At the revTPSS level, Heusler Co2FeGe in Fm-3m shows a max. atomic moment of 2.91 μB, a saturation magnetic polarisation Js of 1.48 T, an absolute value of the spin polarization at EF of 35 % and an energetic preference for ferromagnetism over the lowest-lying alternative ordering of 108 meV per magnetic atom. As measured, it has a saturation moment per atom of 1.427 μB (polycrystal, 1.8 K, VSM).

According to r²SCAN, the scandium osmium oxide Sc6OsO12 in R-3 (remark: the magnetic order is undecided) has a max. atomic moment of 0.88 μB, a saturation magnetic polarisation Js of 0.11 T and an energetic preference for ferromagnetism over the lowest-lying alternative ordering of -2 meV per magnetic atom.

According to r²SCAN, Au2GeMnS4 in I-4 has a max. atomic moment of 4.16 μB, a saturation magnetic polarisation Js of 0.00 T and an energetic preference for ferromagnetism over the lowest-lying alternative ordering of -11 meV per magnetic atom.

According to r²SCAN+U, maricite-type AgMnO4V has a max. atomic moment of 4.15 μB, a saturation magnetic polarisation Js of 0.00 T and an energetic preference for ferromagnetism over the lowest-lying alternative ordering of -5 meV per magnetic atom.

According to r²SCAN+U, BaMn2O7Si2 in C2/c has a max. atomic moment of 4.15 μB, a saturation magnetic polarisation Js of 0.00 T and an energetic preference for ferromagnetism over the lowest-lying alternative ordering of -18 meV per magnetic atom.

According to r²SCAN, La2Sc2Si2O in I4/mmm has a max. atomic moment of 0.18 μB, a saturation magnetic polarisation Js of 0.13 T and an absolute value of the spin polarization at EF of 38 %.

At the r²SCAN level, Mn4Fe3Al intermetallic in Immm shows a max. atomic moment of 3.41 μB, a saturation magnetic polarisation Js of 0.00 T and an absolute value of the spin polarization at EF of 0.00 %.

At the r²SCAN level, the calcium vanadium oxide CaV2O5 in Pmmn shows a max. atomic moment of 0.70 μB, a saturation magnetic polarisation Js of 0.00 T and an energetic preference for ferromagnetism over the lowest-lying alternative ordering of -19 meV per magnetic atom.

At the r²SCAN level, Hf2Mn3Ge in P63/mmc shows a max. atomic moment of 3.15 μB, a saturation magnetic polarisation Js of 0.00 T, an absolute value of the spin polarization at EF of 0.00 % and an energetic preference for ferromagnetism over the lowest-lying alternative ordering of -75 meV per magnetic atom.

According to r²SCAN+rVV10, O7Si2Ti2 in C2/m has a max. atomic moment of 0.69 μB, a saturation magnetic polarisation Js of 0.00 T and an energetic preference for ferromagnetism over the lowest-lying alternative ordering of -3 meV per magnetic atom.

According to r²SCAN, the nickel platinum oxide NiPtO2 in R-3m has a max. atomic moment of 1.11 μB, a saturation magnetic polarisation Js of 0.28 T, an absolute value of the spin polarization at EF of 79 % and an energetic preference for ferromagnetism over the lowest-lying alternative ordering of 25 meV per magnetic atom.

At the r²SCAN level, Cu3Nb2O8 in P-1 shows a max. atomic moment of 0.66 μB, a saturation magnetic polarisation Js of 0.00 T and an energetic preference for ferromagnetism over the lowest-lying alternative ordering of -11 meV per magnetic atom. Experiment gives Cu3Nb2O8 (P-1) an ordered moment of 0.69 μB (triclinic, polar helicoidal magnetic phase, powder, for Cu, 1.6 K).

According to r²SCAN, the manganese gallium silicide Mn5Ga2Si in I4/mmm (remark: the magnetic order is undecided) has a max. atomic moment of 3.53 μB, a saturation magnetic polarisation Js of 0.76 T, an absolute value of the spin polarization at EF of 20 % and an energetic preference for ferromagnetism over the lowest-lying alternative ordering of -59 meV per magnetic atom.

According to r²SCAN, Sr2NiMoO6 (strontium nickel molybdate) in I4/m has a max. atomic moment of 1.65 μB, a saturation magnetic polarisation Js of 0.00 T and an energetic preference for ferromagnetism over the lowest-lying alternative ordering of -32 meV per magnetic atom. Experimentally, it has an ordered moment of 1.88 μB (for Ni, 20 K, neutron powder diffraction).

At the r²SCAN+U level, CaMoO3 in Pnma shows a max. atomic moment of 1.02 μB, a saturation magnetic polarisation Js of 0.00 T and an energetic preference for ferromagnetism over the lowest-lying alternative ordering of -62 meV per magnetic atom.

According to r²SCAN, the terbium iron boride TbFe2B2 in I4/mmm (remark: 4f moments left out; the magnetic order is undecided) has a max. atomic moment of 1.63 μB, a saturation magnetic polarisation Js of 0.00 T, an absolute value of the spin polarization at EF of 0.00 % and an energetic preference for ferromagnetism over the lowest-lying alternative ordering of 0.0 meV per magnetic atom.